DFT results

orthorhombic Ag3SeF2 [Immm] by r²SCAN+SOC -> cell volume per atom 17 Å³ per atom
tetragonal ZrPd2Au [I4/mmm] by DFT-PBEsol -> cell volume per atom 16 Å³ per atom
Cu2Ga6As3PTe4 [Fmm2] by DFT-PBEsol -> cell volume per atom 24 Å³ per atom
orthorhombic Sc4CuAg5 [Cmmm] by DFT-HSE06 -> cell volume per atom 19 Å³ per atom
Fe [Fm-3m] by DFT-PBEsol -> cell volume per atom 10 Å³ per atom [experiment: volume = 11.58 Å³/atom (diffraction)]
monoclinic MnBe5Te6 [Cm] by DFT-PBEsol -> cell volume per atom 23 Å³ per atom
hexagonal cadmium monoxide [P63/mmc] by DFT (LDA) -> cell volume per atom 15 Å³ per atom [experiment: CdO (Fm-3m): volume = 12.94 Å³/atom (diffraction)]
tetragonal UPAs [P4/nmm] by DFT-PBEsol -> cell volume per atom 19 Å³ per atom
trigonal Sr5Nb3VO15 [P3m1] by DFT-HSE06 -> cell volume per atom 13 Å³ per atom
monoclinic NaHf2ZrO6 [Cm] by DFT-r2SCAN -> cell volume per atom 13 Å³ per atom
tetragonal Hf2O [P42/mnm] by DFT-HSE06 -> cell volume per atom 15 Å³ per atom
Nb6Mo6Pb2SiGe [R3] by HSE12 -> cell volume per atom 17 Å³ per atom
monoclinic NbV3Cu8 [C2/m] by DFT-r2SCAN -> cell volume per atom 12 Å³ per atom
monoclinic Y2NiSi2 [C2/m] by PET-OMat-S (machine-learned potential) -> cell volume per atom 19 Å³ per atom
orthorhombic Zn2HfO4 [Pbam] by DFT-PBEsol -> cell volume per atom 12 Å³ per atom
tetragonal Cs2NaLaBr2Cl4 [I4/mmm] by DFT (LDA) -> cell volume per atom 32 Å³ per atom
PtCu3Zn [C2/m] by DFT-r2SCAN -> cell volume per atom 13 Å³ per atom
fergusonite YNbO4 [C2/c] by vdW-DF-cx -> cell volume per atom 12 Å³ per atom [experiment: volume = 12.22 Å³/atom (diffraction)]
monoclinic TaW2SnS8 [Cm] by r²SCAN+D3(BJ) -> cell volume per atom 20 Å³ per atom
monoclinic Sc6SiSe5 [C2/m] by SevenNet-l3i5 (machine-learned potential) -> cell volume per atom 20 Å³ per atom
orthorhombic BaMg2PtAg [Fmm2] by SCAN+rVV10 -> cell volume per atom 24 Å³ per atom
monoclinic TaMoRu2Ni2Si6 [Cm] by MACE-MPA-0 (machine-learned potential) -> cell volume per atom 15 Å³ per atom
orthorhombic USSe [Pnma] by DFT-PBEsol -> cell volume per atom 20 Å³ per atom
hexagonal Hf3Ru3Ge2Si [P-62m] by DFT-HSE06 -> cell volume per atom 16 Å³ per atom